Computed values

| Formula | Symmetry | System | Method | Remark | Result | expt. |
|---|---|---|---|---|---|---|
| LaInBi2 | P4/mmm | - | r2SCAN+rVV10 | - | plasma frequency 4.51 eV; rms Fermi velocity 6.84 ×10⁵ m/s; resistivity times mean free path 18.2 ×10⁻¹⁶ Ω m²; lowest plasma frequency 3.95 eV; highest plasma frequency 5.45 eV; resistivity times mean free path along best axis 12.2 ×10⁻¹⁶ Ω m² | - |
| NaVP2S6 | #43 | - | r2SCAN | - | effective density of valence states at 300 K 4.5e+20 per cm³; distance to the next valence band of its spin 0.00 eV; distance to the valence top of the other spin 0.81 eV | - |
| cadmium cobalt oxide Cd2CoO4 | #14 | - | r2SCAN+U | - | nearest neighbours (Co–O) 1.86 Å; nearest neighbours (Cd–O) 2.28 Å | - |
| half-Heusler LiAlSn | - | - | r2SCAN | - | volume 21.9 Å³ per atom | - |
| intermetallic Ti3Pd4 | #139 | - | r2SCAN | - | density 8.70 g/cm³ | - |
| intermetallic ScHf4Zn5 | #123 | - | r2SCAN | - | shear modulus 52.3 GPa; Young's modulus 136 GPa; Poisson ratio 0.30; density 10.1 g/cm³; hydrostatic bulk modulus 115 GPa; universal anisotropy index 2.1 | - |
| scandium nickel gallium nitride ScNiGaN | #129 | - | r2SCAN | - | field gradient Vzz (N) 0.79 ×10²¹ V/m²; field gradient's asymmetry (N) 0.00; quadrupole coupling size (N) 0.389 MHz; highest NQR line (N) 0.292 MHz | - |
| MnZrSnO6 | P42nm | - | r2SCAN+U | - | mean electron mass 1.10 electron masses | - |
| rubidium cadmium chloride Rb4CdCl6 | #167 | - | r2SCAN+rVV10 | - | energy of formation -2.09 eV per atom | formation enthalpy -2180 kJ/mol, or -2.054 eV per atom (by solution calorimetry) |
| intermetallic MgNiRh | #74 | - | r2SCAN | metallic, and in good metals electrons carry most of the heat | bulk over shear modulus 2.12; longitudinal sound speed 5.90 km/s; transverse sound speed 3.18 km/s; mean sound speed 3.54 km/s; Debye temperature 435 K; minimum lattice thermal conductivity 1.2 W/(m K) | - |
| Li4Ni3Fe(PO4)4 | #6 | - | HSE06 | - | calculated least direct gap 3.34 eV | - |
| intermetallic CoCu2Al8 | #12 | - | r2SCAN | - | field gradient Vzz (Co) -5.67 ×10²¹ V/m²; field gradient's asymmetry (Co) 0.43; quadrupole coupling size (Co) 57.6 MHz; highest NQR line (Co) 12.1 MHz; field gradient Vzz (Cu) -1.00 ×10²¹ V/m²; field gradient's asymmetry (Cu) 0.45 | - |
| intermetallic BaAg2ZnIn | #44 | - | r2SCAN | - | mean Bader charge (Ba) 1.28 e; mean Bader charge (Ag) -0.49 e; mean Bader charge (Zn) -0.20 e; mean Bader charge (In) -0.09 e | - |
| intermetallic Ca2Pd5Bi | #107 | - | r2SCAN | - | volume 18.9 Å³ per atom | - |
| ordered Ba1.5Ca0.5Zn | #123 | - | r2SCAN | - | elastic constant (C11) 33.9 GPa; elastic constant (C12) 8.4 GPa; elastic constant (C13) 10.5 GPa; elastic constant (C33) 27.1 GPa; elastic constant (C44) 12.4 GPa; elastic constant (C66) 11.6 GPa | - |
| terbium dialuminide | #227 | - | r2SCAN | - | bulk modulus 86 GPa | - |
| Heusler Co2ZrSn | Fm-3m | - | r2SCAN with spin–orbit coupling | - | spin magnetisation 0.38 T | saturation moment per atom 0.45 μB (polycrystal, SQUID magnetometry) |
| intermetallic Ca3AgGa3Sn2 | #189 | - | r2SCAN | - | plasma frequency 3.40 eV; rms Fermi velocity 7.05 ×10⁵ m/s; resistivity times mean free path 31.4 ×10⁻¹⁶ Ω m²; lowest plasma frequency 3.22 eV; highest plasma frequency 3.73 eV; resistivity times mean free path along best axis 23.7 ×10⁻¹⁶ Ω m² | - |
| intermetallic MnPd5Sn3 | #193 | Sn-119 Mossbauer data | r2SCAN | - | isomer shift against CaSnO3 or SnO2 (Sn) 1.55 mm/s; quadrupole splitting (Sn) -1.15 mm/s; field gradient Vzz (Sn) 13.8 ×10²¹ V/m²; field gradient's asymmetry (Sn) 0.09 | - |
| intermetallic CuAu3Zn6 | #11 | - | r2SCAN | - | plasma frequency 7.25 eV; rms Fermi velocity 11.0 ×10⁵ m/s; resistivity times mean free path 10.8 ×10⁻¹⁶ Ω m²; lowest plasma frequency 6.63 eV; highest plasma frequency 7.98 eV; resistivity times mean free path along best axis 9.16 ×10⁻¹⁶ Ω m² | - |
| Mg2Pd4Pt2B | I4/mmm | - | r2SCAN | - | plasma frequency 4.14 eV; rms Fermi velocity 5.20 ×10⁵ m/s; resistivity times mean free path 16.3 ×10⁻¹⁶ Ω m²; lowest plasma frequency 3.99 eV; highest plasma frequency 4.44 eV; resistivity times mean free path along best axis 14.4 ×10⁻¹⁶ Ω m² | - |
| clinopyroxene MgGeO3 | C2/c | - | r2SCAN | - | hole mass (at 27° from a) 0.95 m_e; hole mass (along b) 5.5 m_e; hole mass (at 27° from the normal to the ab plane) 7.8 m_e | - |
| sodium manganese iridium sulfide Na2MnIr2S6 | #12 | - | HSE06 | - | calculated band gap 0.96 eV | - |
| C4H7AgN2O3 | #20 | - | r2SCAN+rVV10 | - | electron mass (along a) 3.7 m_e; electron mass (along b) 4.0 m_e; electron mass (along c) 4.8 m_e | - |